Simulation summary

Crystal	Space group	System	Functional	Remark	Result	lab value
ScMoSnN	P6_3mc	-	MACE-MPA-0 (machine-learned potential)	-	ΔEf -0.7 eV per atom	-
TlGaSSe	P6_3mc	+2.4% equibiaxial strain in (0001)	rVV10	-	perpendicular strain ε⊥ along the (0001) normal -1.771 %	-
cubic Mg2Si	-	+2.4% [001] uniaxial strain, lateral dimensions fixed	HSE06	-	computed Eg^dir 2.335 eV; strain energy 4.663 meV atom⁻¹; axial stress under uniaxial loading (tensile positive) 2.892 GPa	unstrained Mg2Si (Fm-3m): smallest direct gap 2.17 eV (roughly, at 77 K, by reflectivity)
CCl4	I-42m	-	vdW-DF-cx	-	ΔEf -0.3 eV per atom	-
Ba2LaAsO6	Fm-3m	-	MS2	-	conduction-band effective mass 0.56 m₀	-
PbInFeF6	P3m1	-	PBEsol	-	ΔEf -2.1 eV per atom	-
CaSr3S4	P4/mmm	-	PBEsol	-	minimum optical phonon frequency ω_min at the Γ point (imaginary modes negative) 63.09 1/cm; average electronic part of the relative permittivity 4.934; directionally averaged long-wavelength refractive index 2.221; Δn (ne − no) 0.002	-
RbKAu4P2	I-4	-	PBEsol	doubtful	average electronic part of the relative permittivity 13.12; directionally averaged long-wavelength refractive index 3.622	-
AuSbSn	F-43m	-	WC	-	ΔEf 0.0 eV per atom	-
Mg2HgN2	I4/mmm	-	rev-vdW-DF2	-	near-Fermi-level density of states (DOS, window half-width ≈ 0.2 eV) 0.211 states/eV per atom	-
AgY2AsTe2	I-4m2	-	PBEsol	-	hole effective mass (harmonic mean over directions) 0.599 m₀; G_Hill 4.16 GPa; isotropic Young's modulus in the Voigt–Reuss–Hill (VRH) scheme 12.11 GPa; C11 57.67 GPa; C12 39.78 GPa	-
PbSnSSe	R3m	-3% biaxial strain in the (0001) plane, other dimensions held	r2SCAN	doubtful	⟨dNN⟩ 2.901 angstrom; shortest S–neighbor distance in the first coordination shell 2.858 angstrom; longest center-to-vertex distance in the S coordination polyhedron 2.943 angstrom	-